Calculated properties

Sc2Zn2S5 in P-3m1
functional: PBE+D3(BJ)
average volume per atom: 18.5 Å3/atom

SnSi3Ge4 in P-4m2
functional: PBE
average volume per atom: 23.7 Å3/atom

Zn2CdSe3 in P3m1, ε_[11-20] = +1%, uniaxial
functional: Stillinger-Weber (force field)
average volume per atom: 24.4 Å3/atom

Lu (lutetium) in P63/mmc, +3% (0001) biaxial strain
functional: r²SCAN
average volume per atom: 30.5 Å3/atom
experiment: unstrained Lu (P63/mmc): volume = 29.69 Å³/atom (diffraction)

In2B5AlN8 in P3m1, -2% biaxial strain in the (0001) plane
functional: PBE
average volume per atom: 8.4 Å3/atom

Al2GaAs3 in P3m1
functional: LDA
average volume per atom: 22.3 Å3/atom

NbGe2 (niobium digermanide) in I4/mmm, at 3 GPa
functional: PBE
average volume per atom: 16.4 Å3/atom

CrZr10Sb5 in I422, ε_[110] = +2%, uniaxial
functional: PBEsol
average volume per atom: 21.2 Å3/atom

WZrN2 in P-3m1
functional: PBE
average volume per atom: 11.2 Å3/atom

SiSn in Cm, +1.5% (001) biaxial strain
functional: PBEsol
average volume per atom: 27.1 Å3/atom

spinel Rh2MgO4, -1% (111) biaxial strain
functional: PBEsol
average volume per atom: 11.0 Å3/atom
experiment: unstrained Rh2MgO4 (Fd-3m): volume = 11.08 Å³/atom (diffraction)

Cu3Au-type Cu3Pt
functional: PBE
average volume per atom: 13.0 Å3/atom